DFT results

Al1 Hf4 N3 [P63/mmc, No. 194]; r2SCAN meta-GGA; density of states within about 0.4 eV of the Fermi level 0.229 states/eV per atom
Cu1 La1 S1 Te1 [P21/c, No. 14], under biaxial strain of +1.5% in the (010) plane; r2SCAN meta-GGA; lattice constant a 6.608 Å; lattice constant b 7.712 Å; lattice constant c 7.624 Å; density 6.211 g/cm³; mean distance to the nearest neighbour 2.544 Å; shortest distance from La to its first shell of neighbours 2.891 Å; vs experiment: Cu1 La1 S1 Te1 (P21/c): a = 6.495, b = 7.769, c = 7.466 Å (153 K, X-ray diffraction, on the paper's own axes)
Mo1 N3 W2 [Imm2, No. 44], under biaxial strain of +2.4% in the (001) plane; DFT (PBEsol); volume 10.4 Å³/atom
O8 Si2 Sn1 Ti1 [P-4m2, No. 115]; PBE+U; volume 22.0 Å³/atom
scandium aluminate (ScAlO3) [R32, No. 155], under biaxial strain of +1.5% in the (10-10) plane; DFT-LDA; volume 9.9 Å³/atom; vs experiment: unstrained ScAlO3 (Pnma): volume 9.30 Å³/atom (diffraction)
Si1 Sn1 [Pmma, No. 51]; PET-MAD-S 1.6 (machine-learned potential); volume 27.0 Å³/atom
stannite copper zinc germanium selenide [I-42m, No. 121], under biaxial strain of -1.5% in the (001) plane; DFT (PBEsol); energy relative to the unstrained cell 2.499 meV/atom; mean in-plane stress, positive in tension -1.217 GPa
W3MoSe8 [Pmm2], +3% uniaxial strain along [010]; HSE06@PBE; calculated smallest direct gap 1.520 eV
nickel disilicide (NiSi2) [Fm-3m, No. 225], +1.2% [001] uniaxial strain; LAK; volume 13.3 Å³/atom; vs experiment: unstrained NiSi2 (Fm-3m): volume 13.17 Å³/atom (diffraction)
germanium telluride (GeTe) [Pnma, No. 62]; rVV10; shear modulus (Hill average) 22.29 GPa; Young's modulus (Hill average) 52.65 GPa; Poisson's ratio (Hill average) 0.181; vs experiment: GeTe (R3m): shear modulus 20 GPa (resonant ultrasound spectroscopy at room temperature); GeTe (rhombohedral, R3m): Young's modulus 58.5 GPa (ceramic, 300 K, derived from ultrasonic sound velocities), Poisson's ratio 0.25 (ceramic, 300 K, derived from ultrasonic sound velocities)
C1 S1 W1 [C2/m, No. 12]; r2SCAN+rVV10; calculated band gap 0.00 eV
Sc4SiO8 [C2/m], at 1.5 GPa; DFT (PBEsol); calculated smallest direct gap 3.650 eV